First-principles data

| Formula | Symmetry | Case | Theory | Remark | Result | lab value |
|---|---|---|---|---|---|---|
| tetragonal Ag<sub>2</sub>CdSiS<sub>4</sub> | I-42m | (100) surface, 8.3 Å thick film | HSE12 | - | electron affinity 5.20 eV | - |
| rhombohedral InSb<sub>2</sub>Se | R3m | two-dimensional crystal, 3L | HSE06+D3(BJ) | - | density of states within about 0.2 eV of the Fermi level 0.332 states/eV per atom | - |
| monoclinic La<sub>2</sub>CrO<sub>6</sub> | C2/c | (001) surface, 4.0 Å thick film | HISS+SOC | - | electron affinity 2.28 eV | - |
| orthorhombic HfSc<sub>2</sub>Pt<sub>2</sub>Ag<sub>3</sub> | Amm2 | - | DFT (PBEsol) | - | density of states within about 0.4 eV of the Fermi level 0.577 states/eV per atom; shear modulus (Hill average) 51.60 GPa; Young's modulus (Hill average) 135.7 GPa; highest zone-centre vibration of the computed cell 249.4 cm⁻¹; energy of mixing from Sc3Pt2Ag3 and Hf3Pt2Ag3 in the P-62m structure -3.770 meV/atom; Poisson's ratio (Hill average) 0.315 | - |
| tetragonal Hf<sub>2</sub>SnGeO<sub>8</sub> | I-4m2 | - | MACE-MPA-0+D3(BJ) (machine-learned potential) | - | transverse speed of sound in a polycrystal 2.772 km/s; elastic Debye temperature 400.7 K | - |
| tetragonal Fe<sub>4</sub>Ni<sub>5</sub> | I4/mmm | (100) surface, 3.8 Å thick film | HISS | - | work function 3.94 eV | - |
| tetragonal YCu<sub>4</sub>P<sub>2</sub> | P4<sub>2</sub>/mnm | - | PET-OMat-S (machine-learned potential) | - | volume 14.2 Å³ per atom | - |
| trigonal PtNiAl<sub>3</sub> | P3m1 | point defect Ir<sub>Pt</sub>, site fraction 1/6 | DFT (PBEsol) | - | density of states within about 0.4 eV of the Fermi level 0.251 states/eV per atom | - |
| tetragonal Ta<sub>6</sub>VFe | I4/mmm | (100) surface, 4.5 Å thick film | hybrid DFT (HSE06) | - | theoretical band gap 0.00 eV | - |
| orthorhombic Cd<sub>3</sub>Zn<sub>2</sub>S<sub>2</sub>Te<sub>3</sub> | Imm2 | (100) surface, 4.3 Å thick film | hybrid DFT (HSE06) | - | surface energy 0.22 J/m² | - |
| tetragonal WO<sub>3</sub> | P-42<sub>1</sub>m | point defect Zn<sub>W</sub>, site fraction 1/8 | SCAN+rVV10 | doubtful: it includes the strain energy of another functional's geometry | substitution energy 10.68 eV | - |
| triclinic CsLiCdO<sub>2</sub> | P-1 | (010) surface, 22.5 Å thick film | SCAN+rVV10 | - | ionization energy 3.87 eV | - |
| tetragonal Ga<sub>2</sub>Al<sub>3</sub>As<sub>3</sub>Sb<sub>2</sub> | I-4m2 | (100) surface, 6.2 Å thick film | hybrid DFT (HSE06) | - | theoretical smallest direct gap 1.010 eV | - |
| monoclinic Gd<sub>5</sub>V<sub>2</sub>O<sub>12</sub> | C2 | point defect Va<sub>O</sub><sup>0</sup> (site 6 of 6), 38-atom host supercell | DFT (PBEsol) | - | largest shift of a host atom 0.300 Å | - |
| orthorhombic Pd<sub>3</sub>AuIn | Cmcm | - | hybrid DFT (HSE06) | doubtful: it includes the strain energy of another functional's geometry | formation energy -0.43 eV per atom | - |
| Ca5SbP2 | I4/mcm | neutral Ca interstitial, 32-atom cell, from the pure elements | PET-OMat-S (machine-learned potential) | - | formation energy 2.49 eV | - |
| HfPd<sub>2</sub>Sn | - | (110)-oriented film, thickness ~9 Å, Mg replacing the outermost Hf atoms | hybrid DFT (HSE06) | - | density of states within about 0.2 eV of the Fermi level 0.407 states/eV per atom | - |
| SnSe | I4/m | (110) surface, 12.1 Å film | hybrid DFT (HSE06) | - | ionization energy 5.56 eV | SnSe (orthorhombic (GeS-type, Pnma)): ionisation energy 4.92 eV ((100) face, XPS secondary cut-off) |
| ScBiSe | P4/nmm | - | PET-OMAD-S (machine-learned potential) | - | shear modulus (Hill average) 32.26 GPa; Young's modulus (Hill average) 81.08 GPa; elastic constant C11 99.33 GPa; elastic constant C12 54.35 GPa; elastic constant C13 22.86 GPa; elastic constant C33 103.5 GPa | - |
| hexagonal U<sub>2</sub>Co<sub>3</sub>Si | P6<sub>3</sub>/mmc | - | DFT (r2SCAN) | doubtful | volume 14.0 Å³ per atom | - |
| tetragonal Ca<sub>8</sub>AuBi<sub>5</sub> | I-4 | - | DFT (r2SCAN) | - | formation energy -1.02 eV per atom | - |
| orthorhombic CoTeBr | Pmmn | - | rVV10 | - | magnetic moment 0.03 μB per atom | - |
| orthorhombic Ga<sub>8</sub>P<sub>3</sub>As<sub>3</sub>Sb<sub>2</sub> | Amm2 | - | TASK | - | theoretical widest gap near the Fermi level 1.202 eV; theoretical gap between filled and empty levels 1.202 eV | - |
| orthorhombic HfV<sub>2</sub>MoO<sub>10</sub> | Pmn2<sub>1</sub> | point defect In<sub>Hf</sub>, site fraction 1/4 | MS0 | - | net spin moment of the cell 1 μB; largest spin moment on one atom 0.458 μB | - |
| orthorhombic La<sub>2</sub>Cu<sub>3</sub>Ge | Fmmm | point defect Ge<sub>Cu</sub><sup>0</sup> (site 2 of 2), 36-atom host supercell | vdW-DF3-opt2 | - | density of states within about 0.4 eV of the Fermi level 0.671 states/eV per atom | - |
| BaCa2MgSi2O8 | P-3 | Ga substituting for Si, 1 in 6 | r²SCAN+rVV10 | - | net spin moment of the cell 1 μB; largest spin moment on one atom 0.366 μB | - |
| KNbO3 | Pm | Rh substituting for Nb, 1 in 6 | r²SCAN+D3(BJ) | - | net spin moment of the cell 2 μB; largest spin moment on one atom 0.865 μB | - |
| TiVPtSe6 | Cm | sheet, 1 layer | rVV10 | - | cleavage energy 0.45 J/m² | - |
| rhombohedral NaN<sub>3</sub> | R-3m | (10-10) surface, 7.4 Å thick film | DFT-LDA | doubtful: it includes the strain energy of another functional's geometry | surface energy 0.49 J/m² | - |
| trigonal RuAgF<sub>6</sub> | P-31c | - | TM | doubtful: it includes the strain energy of another functional's geometry | formation energy -1.62 eV per atom | - |
| hexagonal Gd<sub>2</sub>O<sub>3</sub> | P-3m1 | (11-20) surface, 3.7 Å thick film | EV93 | - | theoretical band gap 2.16 eV | bulk Gd2O3 (cubic, Ia-3): band gap 5.4 eV |
| Y4HfN5 | I4/m | (110) surface, 21.3 Å film | hybrid DFT (HSE06) | - | density of states within about 0.2 eV of the Fermi level 0.187 states/eV per atom | - |